ZnK4P2 (space group R-3m, rhombohedral), +3% (0001) biaxial strain | PBEsol | volume 34.9 Å³ per atom [measured: unstrained ZnK4P2 (R-3m): volume 34.53 Å³/atom (diffraction)]
Ta2NS (space group Amm2, orthorhombic) | PBEsol | longest distance from N to its first shell of neighbours 2.291 Å
BiV3Cu2O8 (space group P-1, triclinic) | r²SCAN | largest spin moment on one atom 1.690 μB
NiAs-type scandium monotelluride | PBEsol | calculated band gap 0.00 eV
Pb2ScNbO6 (space group Amm2) | SevenNet-l3i5+D3(BJ) (machine-learned potential) | volume 14.0 Å³ per atom
ordered Cd0.5Hg0.5Se (space group R3m, rhombohedral), in the CdHgS2 lattice | revPBE+D3 | calculated band gap 0.25 eV
IrNi7Si8 (space group Cm) | GFN1-xTB (tight binding) (remark: doubtful: it relaxed to a cell whose proportions differ from the given one's by over 8%) | volume 14.1 Å³ per atom
Zn2CdMgO4 (space group Pm, monoclinic), uniaxial strain ∥ [001]: +2%, transverse dimensions constant | HSE06@PBE | calculated smallest direct gap 2.349 eV